## RbFeCoH6 (space group P3m1, trigonal)
r²SCAN results
formation energy: 0.0 eV atom⁻¹

## ZrSe3 (space group P21/m)
a calculation of effective masses (r2SCAN on HSE06+D3's structure, without spin-orbit coupling) results
avg. mh*: 0.51 mₑ
lowest hole effective mass in any crystal direction: 0.20 mₑ
maximum eigenvalue of the hole effective-mass tensor: 3.18 mₑ
valence-band DOS effective mass: 1.29 mₑ
vertical energy spacing from the valence band edge to the next band below: 0.24 eV
minimum energy spacing between the highest and second-highest valence bands near the band edge: 0.17 eV

## Ca2CoFeO6 (space group R-3, rhombohedral)
r2SCAN+U results
average volume per atom: 11 Å3/atom

## La4GeC4 (space group Cc, monoclinic)
GGA-PBEsol results
ρ: 6.50 g/cm^3
total DOS at the Fermi energy: 0.65 per eV per atom

## CaMn2Sb2 (space group P-3m1), start: HSE06
G0W0@HSE06 results
G₀W₀(HSE06) fundamental gap: 1.21 eV
smallest same-spin direct gap from G0W0 on top of HSE06: 2.24 eV
CBM spin splitting ΔE_CBM (G₀W₀/HSE06): 0.00 eV
energy separation between spin-up and spin-down valence band maxima from one-shot GW on HSE06: 0.00 eV

## ScZr2O5Br (space group P21/m)
GW (G0W0@r2SCAN) results
calculated E_gap: 4.9 eV

## Ta2ReTc (space group Fm-3m, cubic)
GGA-PBEsol results
phonon contribution to the resistivity at room temperature along the best-conducting axis, including spin-orbit effects: 4.91 μΩ cm
ratio of the largest to the smallest principal resistivity with spin-orbit coupling (SOC): 1
Ziman electron-phonon resistivity at 77 K with SOC: 0.63 μΩ cm
temperature coefficient of the phonon-limited resistivity at room temperature with spin-orbit coupling: 0.372 % per K
Drude momentum relaxation time at room temperature including spin–orbit interaction: 40.3 fs
Drude plasma frequency ωp from PBEsol with SOC: 4.97 eV

## Sc2MgRu (space group P4/mmm, tetragonal)
r²SCAN results
lowest principal value of ρe-ph at room temperature from the r2SCAN functional: 8.73 μΩ cm
maximum-to-minimum directional resistivity ratio from the r²SCAN functional: 2.7
resistivity due to phonon scattering at 77 K, calculated with Ziman's formula: 1.92 μΩ cm
temperature coefficient of the phonon-limited resistivity at room temperature in r2SCAN: 0.376 % per K
Drude relaxation time at room temperature (r2SCAN): 26.6 fs
unscreened plasma frequency ωp from the r²SCAN functional: 3.50 eV

## Rb2GeF6 (space group P-3m1, trigonal)
HSE results
calculated minimum direct band gap: 8.70 eV

## BiTaO4 (space group P2/c, monoclinic)
HSE results
static εr: 58
lab value: BiTaO4 (phase not stated): static permittivity 43.5 (ceramic, microwave frequency)

## CaLa2GeCl4 (space group P-3m1)
r2SCAN+rVV10 results
calculated EP at the smallest direct gap: 1.10 eV

## SnI4 (space group P-43m)
r²SCAN results
Vzz(I): 88.26 10²¹ V/m²
I quadrupolar asymmetry parameter ηQ: 0.00
highest ¹²⁷I NQR frequency: 440.5 MHz

## SrAgAsO4 (space group Cmcm, orthorhombic)
HSE results
calculated E_gap: 3.2 eV

## RbGeBr3 (space group Pmc21, orthorhombic)
r2SCAN+rVV10 results
average volume per atom: 33 Å3/atom
lab value: RbGeBr3 (Pna21): volume 34.80 Å³/atom (diffraction)

## GeSiAs2 (space group P63/mmc)
HSE results
calculated E_gap: 0.5 eV

## BaPtSnO4 (space group Pnma, orthorhombic)
r²SCAN results
calculated E_gap: 1.8 eV